DFT results

We ran PBE on a (001)-oriented rock-salt hafnium nitride surface (space group Fm-3m) (13.6 Å thick film) and found that its calculated band gap is 0.00 eV. As measured, bulk HfN (Fm-3m) has a band gap of 0 eV (a metal, no gap). We ran PBE+D3(BJ) on a (010)-oriented In2 Mg1 Sb1 surface (space group Cm) (4.1 Å thick film) and found that its work function φ is 4.24 eV. When V_P^{×} (site 1 of 2) in Al7 As5 P2 (space group R3m) (supercell of 56 atoms) is calculated with AM05 (remark: doubtful: the moment doesn't fit the electron count, so bands are partly filled on this k-mesh), the total spin magnetic moment of the cell is 0.754 μB and the largest local magnetic moment (spin contribution) is 0.041 μB. We ran PBE+D3(BJ) on a (10-10)-oriented Cd3 Se2 Te1 surface (space group P63mc) (3.8 Å thick film) and found that its calculated band gap is 1.52 eV. When a (001)-oriented K2 Sn1 Te3 surface (space group Cmce) (8.8 Å thick film) is calculated with PBE, the E_surf is 0.15 J/m2. When a (11-20)-oriented Al1 Ga1 P2 surface (space group P3m1) (7.8 Å thick film) is calculated with LAK, the valence band maximum below the vacuum level is 6.10 eV. When a (001)-oriented Lu1 Na1 O2 surface (space group I41/amd) (5.0 Å thick film) is calculated with PBE, the electron affinity χ is 1.78 eV. We ran rev-vdW-DF2 on V_N^{×} (site 3 of 3) in Mo1 N5 W4 (space group P-6m2) (relative to the pure elements, supercell of 40 atoms) (remark: doubtful: it includes the strain energy of another functional's geometry) and found that its energy of formation is 0.67 eV. We ran PBE on the (001) surface of BaSi (space group Cmcm) (4.1 Å film) (remark: doubtful: it includes the strain energy of another functional's geometry) and found that its E_surf is 0.51 J/m2. When the (10-10) surface of Ti2NbN3 (space group P-3m1) (10.4 Å film) is calculated with LDA, the calculated band gap is 0.00 eV. When a (110)-oriented c-boron nitride surface (7.7 Å thick film) is calculated with non-SCC DFTB+LJ (tight binding), the calculated band gap is 3.93 eV. In the lab, bulk BN (zincblende, F-43m) shows a band gap of 6.4 eV (300 K). When hcp Li (space group P63/mmc) is calculated with revPBE, the density of states N(E) averaged over approximately EF ± 0.2 eV is 0.463 states/eV per atom and the ⟨vF⟩ is 8.351 10⁵ m/s. We ran PBE on the (010) surface of InSn (space group C2/m) (10.1 Å film) (remark: doubtful: it includes the strain energy of another functional's geometry) and found that its E_surf is 0.35 J/m2. When NaAuO2 (space group C2/m) is calculated with LDA (remark: doubtful: it includes the strain energy of another functional's geometry), the formation energy per atom is -1.00 eV per atom. We ran PBE on Cu_Zn in Mg3 O4 Zn1 (space group Pm-3m) (1 of 4 replaced) (remark: doubtful) and found that its total spin magnetic moment of the cell is 1 μB and its largest local magnetic moment (spin contribution) is 0.581 μB. When Cs1 K3 Na4 Se4 (space group P-43m) is calculated with PBEsol+D3, the mean atomic volume is 32.9 Å3/atom. We ran PBEsol on CsCl-type ruthenium aluminide and found that its density of states N(E) averaged over approximately EF ± 0.2 eV is 0.780 states/eV per atom and its ⟨vF⟩ is 5.663 10⁵ m/s. We ran HSE06 on a two-dimensional crystal of boron arsenide (space group P63/mmc) (2 layers thick) (remark: doubtful: the k-points may have missed a band edge, or a crossing of bands) and found that its calculated band gap is 0.70 eV. In the lab, bulk BAs (zincblende, F-43m) shows a band gap of 1.82 eV. When Al3 As1 P1 Sb1 (space group Imm2) is calculated with HSE06, the calculated band gap is 1.80 eV. We ran rigid-ion Morse (force field) on a (100)-oriented Ge1 O4 Si1 surface (space group Pmn21) (4.2 Å thick film) and found that its E_surf is 2.67 J/m2. When the (001) facet of galena (lead sulfide) (space group Fm-3m) (9.0 Å thick film) is calculated with PBE, the mean distance to the closest neighbouring atom is 2.896 Å, the film thickness measured between the outermost atomic centers is 5.823 Å and the minimum nearest-neighbour distance is 2.881 Å. We ran HSE06@PBE on K3SbSe4 (space group R3c) and found that its calculated energy separation between the highest filled and lowest empty states is 2.342 eV. We ran PBE on Te_I (site 1 of 2) in I3 P3 Sc8 (space group P-1) (1 of 6 replaced) and found that its substitution energy E_sub is -1.09 eV. When Bi4Se3Te3 (space group Cm) is calculated with r2SCAN+D3(BJ), the lattice parameter along the a axis is 7.384 Å, the lattice constant b is 4.262 Å and the length of lattice vector c is 20.41 Å. We ran PBE on a (110)-oriented cubic cadmium telluride surface (6.9 Å thick film) and found that its E_surf is 0.27 J/m2. We ran PBE on Ti2VFe3 (space group P-3m1) and found that its calculated band gap is 0.00 eV. When a (111) film of NiSi2 (about 12 Å thick, with Ti for the outermost Si) is calculated with revPBE, the work function φ is 2.28 eV. We ran LDA on InBP2 (space group R3m) and found that its density of states N(E) averaged over approximately EF ± 0.4 eV is 0.113 states/eV per atom. We ran LDA on Bi_Mg in magnesium oxide (space group Fm-3m) (1 of 16 replaced) and found that its calculated largest gap near EF is 3.478 eV and its calculated energy separation between the highest filled and lowest empty states is 0.000 eV. Experimentally, undoped MgO (Fm-3m) has a band gap of 8.0 eV (probably optical gap). We ran SCAN on Sc substituting for Mo in a sheet of WMoS3Se (25% Sc) (remark: doubtful) and found that its calculated largest gap near EF is 0.608 eV. When La4Mg3Zn (space group Im-3m) is calculated with PBE, the density of states N(E) averaged over approximately EF ± 0.4 eV is 1.020 states/eV per atom, the G_VRH is 21.54 GPa, the polycrystalline Young's modulus (Hill) is 53.92 GPa, the highest Gamma-point phonon wavenumber of the calculated cell is 202.8 cm-1, the formation energy referenced to the Pm-3m phases of LaZn and LaMg is 19.66 meV atom⁻¹ and the ν (Hill average) is 0.252. When a (11-20)-oriented ilmenite-type lithium niobate surface (space group R-3) (10.4 Å thick film) is calculated with HSE06@PBE, the calculated direct band gap is 5.744 eV. In the lab, bulk LiNbO3 (R3c) shows a smallest direct gap of 3.8 eV (single crystal, optical absorption).